{"formula": "Ta3Ti3C4", "sg": "P3m1", "xc": "LDA", "theoretical band gap [eV]": 0.00}
{"formula": "PbS", "case": "sheet", "xc": "HSE06@PBE", "theoretical band gap [eV]": 2.08}
{"formula": "WMoSe4", "sg": "P-6m2", "case": "+1.6% biaxial strain in the (0001) plane, other dimensions held", "experiment": "Mo0.5W0.5Se2 (monolayer, P63/mmc): optical gap = 1.65 eV (monolayer, 12 K, photoluminescence)", "xc": "LDA", "theoretical band gap [eV]": 0.84}
{"formula": "NaCl-type silver iodide", "experiment": "AgI (phase not stated): band gap = 2.8 eV (298 K)", "xc": "revPBE", "theoretical band gap [eV]": 0.56}
{"formula": "tetragonal sodium lanthanum zirconium oxide (NaLaZr2O6)", "sg": "#123", "case": "under an applied pressure of 2 GPa", "xc": "revPBE", "theoretical band gap [eV]": 3.23}
{"formula": "cubic PbSnO3 (lead metastannate)", "sg": "#221", "case": "under an applied pressure of 5 GPa", "experiment": "PbSnO3 (Fd-3m) at ambient pressure: band gap = 2.8 eV (powder, UV-vis diffuse reflectance)", "xc": "HSE06@PBE", "theoretical band gap [eV]": 3.69}
{"formula": "beta-AlGaO3", "experiment": "AlGaO3 (alloy, R-3c): band gap = 6.45 eV (film, XPS energy-loss onset)", "xc": "HSE06@PBE", "theoretical band gap [eV]": 4.77}
{"formula": "CoPt2Ni2Si4", "sg": "P3m1", "xc": "RPBE", "theoretical band gap [eV]": 0.00}
{"formula": "orthorhombic SiSn", "sg": "#51", "case": "-1.6% (001) biaxial strain", "xc": "PBEsol", "theoretical band gap [eV]": 0.00}
{"formula": "w-boron nitride", "case": "[0001] axis strained uniaxially by -3%", "experiment": "unstrained BN (h-BN, P63/mmc): band gap = 6.1 eV", "xc": "GW (G₀W₀@PBE)", "theoretical band gap [eV]": 6.87}
{"formula": "tetragonal aluminum indium nitride (Al3InN4)", "sg": "#139", "case": "same cell size and shape as Sc3InN4", "xc": "SCAN", "theoretical band gap [eV]": 1.34}
{"formula": "CdTeMoO6", "sg": "P-421m", "case": "+2.4% biaxial strain in the (001) plane, other dimensions held", "experiment": "unstrained CdTeMoO6 (tetragonal, P-421m): band gap = 3.59 eV", "xc": "HSE06@PBE", "remark": "doubtful: the step to a band edge, which was taken from another method's bands, may not hold here", "theoretical band gap [eV]": 4.65}